Formula & Space group & Case & experiment & Functional & Remark & Result \\
\hline
Cd1 Mg2 O4 Zn1 & P4/mmm, #123 & under biaxial strain of -1.5% in the (100) plane, other dimensions fixed & - & MACE-MPA-0 (machine-learned potential) & - & elastic strain energy 5.418 meV/atom; average in-plane normal stress (+ tensile, − compressive) -5.520 GPa \\
vacancy-ordered double perovskite Rb2PdCl6 & Fm-3m & - & - & DFT (LDA) & - & average electron effective mass 0.79 m_e \\
S1 Se1 Zr1 & - & 2D sheet & - & DFT (PBEsol) & without LO-TO splitting & maximum zone-center phonon frequency (no LO-TO splitting) 320 cm^-1 \\
Co2 Pd1 Si6 & P-3m1, #164 & - & - & DFT (LDA) & - & density of electronic states g(E) within roughly 0.2 eV on either side of the Fermi level 0.262 states/eV per atom \\
Pd2 Se1 Te1 & - & 2D sheet, fixed Mn$_{2}$SeTe cell & - & DFT (LDA) & - & density of electronic states g(E) within roughly 0.2 eV on either side of the Fermi level 0.836 states/eV per atom \\
LiCl (lithium chloride) & P6$_{3}$mc, #186 & ε_[0001] = -0.8%, uniaxial & unstrained LiCl (NaCl type, Fm-3m): static permittivity 11.05 & DFT (PBE) & - & static dielectric constant 4.8 \\
Y$_{2}$O$_{2}$Te (yttrium oxytelluride) & I4/mmm, #139 & +1% biaxial strain parallel to (001) & - & DFT (r2SCAN) & - & harmonic mean of the directional hole effective masses 0.449 m_e; elastic strain energy 2.488 meV/atom; average in-plane normal stress (+ tensile, − compressive) 2.091 GPa \\
Janus PtSSe & P3m1 & - & - & PBE+D3(BJ) & - & elastic constant C$_{44}$ 49.76 GPa; average electron speed at the Fermi level 4.077 10⁵ m/s \\
Ga2TeSe & P-3m1 & +1.5% uniaxial strain along [1-100], other dimensions held & - & PBE+D3(BJ) & - & elastic strain energy 1.324 meV/atom; uniaxial stress (tension positive) 1.168 GPa \\
C3 Si1 Zr2 & Cm, #8 & - & - & PET-OMat-S (machine-learned potential) & without LO-TO splitting & maximum zone-center phonon frequency (no LO-TO splitting) 997 cm^-1 \\
Cd1 Mn1 Se2 & Pm, #6 & - & - & DFT (r2SCAN) & - & lattice parameter along the a axis 7.324 angstrom; cell parameter along the b axis 4.260 angstrom; lattice parameter c 7.343 angstrom; mass density 5.000 g cm⁻³; mean nearest-neighbor separation 2.566 angstrom; lattice angle β of the conventional cell 109.4 degrees \\
Cd1 O6 Se2 Tl2 & R-3m, #166 & fixed K$_{2}$CdSe$_{2}$O$_{6}$ cell & - & PW91 & - & average electron effective mass 0.71 m_e \\
LuInGa2O6 & P-3m1 & -1% biaxial strain in the (0001) plane & - & PET-OMat-S (machine-learned potential) & - & mean atomic volume 12.0 Å3/atom \\
Si2 Zr3 & P4/mbm, #127 & - & - & DFT (r2SCAN) & - & calculated VBM–CBM gap 0.00 eV \\
HfZrN2 & P4/mmm & +1% biaxial strain in the (001) plane & - & DFT (PBEsol) & - & mean atomic volume 11.8 Å3/atom \\
SnGe3Te4 & C2/m & - & - & DFT (r2SCAN) & - & mean bond length between the Te site and its 6 nearest neighbours 3.039 angstrom \\
Hf1 V2 W3 & Cmmm, #65 & - & - & SevenNet-l3i5 (machine-learned potential) & - & ΔH$_{f}$ -0.01 eV per atom \\
zinc-blende aluminum arsenide & - & - & volume 22.67 Å³/atom (diffraction) & PBE+D3(BJ) & - & mean atomic volume 23.2 Å3/atom \\
N2 Sc1 Y1 & P4/mmm, #123 & ε_[110] = +1.6%, uniaxial & - & DFT (PBE) & - & lowest optical phonon frequency at Γ (imaginary shown as negative) -204.3 cm^-1 \\
ZnSnPAs & I212121 & - & - & HSE06@PBE & - & calculated lowest direct bandgap 0.845 eV \\
Ag1 Hf2 & I4/mmm, #139 & - & - & DFT (LDA) & - & mass density 13.36 g cm⁻³; mean nearest-neighbor separation 2.939 angstrom; lattice parameter along the a axis 3.145 angstrom; mean bond length between the Hf site and its 12 nearest neighbours 3.025 angstrom \\
beta-indium monoselenide & P6$_{3}$/mmc, #194 & - & - & PBE+D3(BJ) & - & shear modulus (VRH average) 14.70 GPa; Hill-averaged Young's modulus 37.51 GPa; elastic constant C$_{11}$ 64.12 GPa; elastic constant C$_{12}$ 21.34 GPa; elastic constant C$_{13}$ 12.67 GPa \\
NiRu & Pm-3m & at 1.5 GPa & - & DFT (PBE) & - & density of electronic states g(E) within roughly 0.2 eV on either side of the Fermi level 1.178 states/eV per atom; average electron speed at the Fermi level 4.160 10⁵ m/s \\
Hf1 O6 Pb2 Ti1 & P4mm, #99 & - & - & DFT (PBE) & doubtful & mean bond length between the Hf site and its 5 nearest neighbours 2.039 angstrom \\
K2NaCl3 & P-3m1 & +0.75% biaxial strain in the (0001) plane & - & DFT (PBE) & - & elastic strain energy -0.053 meV/atom; average in-plane normal stress (+ tensile, − compressive) 0.210 GPa \\
Al1 N2 Sc1 & P4/mmm, #123 & 6 GPa & - & SevenNet-0 (machine-learned potential) & - & mean atomic volume 9.9 Å3/atom \\
Cd4HgTe5 & Imm2 & +0.5% uniaxial strain along [100] & - & DFT (r2SCAN) & - & harmonic mean of the directional hole effective masses 0.158 m_e; elastic strain energy 0.077 meV/atom; uniaxial stress (tension positive) 0.196 GPa \\
Ge2 Si1 Sn3 & Cm, #8 & - & - & GFN1-xTB (tight binding) & - & bulk modulus B$_{0}$ 66 GPa \\
Ba1 Hf1 O6 Sr1 Zr1 & Pmmm, #47 & +1% [001] uniaxial strain, lateral dimensions fixed & - & B3LYP & - & calculated lowest direct bandgap 5.377 eV \\
breithauptite (nickel antimonide) & P6$_{3}$/mmc, #194 & - & - & PET-MAD-S 1.6 (machine-learned potential) & - & lowest optical phonon frequency at Γ (imaginary shown as negative) 128.0 cm^-1 \\
Hf1 Si6 Ta1 Ti1 & P2, #3 & - & - & DFT (PBEsol) & - & ΔH$_{f}$ -0.61 eV per atom \\
Hf1 O6 Pb2 Sn1 & P4mm, #99 & +1% biaxial strain parallel to (001) & - & PET-OMAD-S (machine-learned potential) & - & elastic strain energy 2.170 meV/atom; average in-plane normal stress (+ tensile, − compressive) 2.483 GPa \\